DFT results

| crystal | symmetry | case | theory | remark | result | experimental value |
|---|---|---|---|---|---|---|
| WTe$_{2}$ | - | two-dimensional crystal | PBE | - | calculated E$_{gap}$ 1.12 eV | - |
| KLiTaNbO$_{6}$ | R3, rhombohedral | superlattice period 1 + 1 | SevenNet-l3i5 (machine-learned potential) | doubtful | highest Gamma-point phonon wavenumber of the calculated cell 902.3 cm^-1 | - |
| MnSb | P6$_{3}$/mmc, hexagonal | - | PBEsol | - | volume 18.8 Å^3/atom | volume 21.26 Å³/atom (diffraction) |
| SbAsS2I2 | Pmc21 | 2 + 2 superlattice | GLLB-SC | - | m$_{e}$* 0.35 mₑ | - |
| TaS$_{2}$ | - | two-dimensional crystal, bilayer, one layer rotated by 180°, S directly above Ta | r²SCAN | - | electron work function 6.08 eV | - |
| cubic perovskite CsCdF3 | Pm-3m | - | LDA | - | volume 17.2 Å^3/atom | - |
| GeSb$_{2}$Se$_{4}$ | - | two-dimensional crystal, bilayer, 180° twist, Se on top of Se | r²SCAN | doubtful | electron work function 5.79 eV | - |
| NaAgCl$_{2}$ | P4/nmm, tetragonal | superlattice period 2 + 2 | PBE | doubtful: it includes the strain energy of another functional's geometry | formation energy from the elements -1.33 eV atom⁻¹ | - |
| Hf4CN3 | C2/m | - | r²SCAN | - | formation energy from the elements -1.84 eV atom⁻¹ | - |
| PbSiSnGe | Pm, monoclinic | superlattice period 2 + 2 | PBE+D3(BJ) | - | electronic DOS in a window of about ±0.4 eV centered on the Fermi energy 0.189 states/eV per atom | - |
| Li2SrTaNbO7 | P4/mmm | 2 + 2 superlattice | SevenNet-0 (machine-learned potential) | - | bulk modulus B 100 GPa | - |
| Cd2SSe | P63mc | - | r²SCAN | - | lattice parameter a 4.251 Å; c 13.88 Å; crystallographic density D$_{x}$ 5.136 g cm⁻³; avg. NN distance r$_{NN}$ 2.576 Å; average distance d$_{avg}$ from S to the 4 nearest atoms 2.567 Å | - |